In experiments on GaPO4 (P3121), the volume is 12.60 Å³/atom (173 K, diffraction). According to r2SCAN0, GaPO4 in I-4 has a V/N of 15.0 Å3/atom.

At the HSE level, Hf(HPO3)2 in P-3m1 shows a calculated bandgap of 6.71 eV.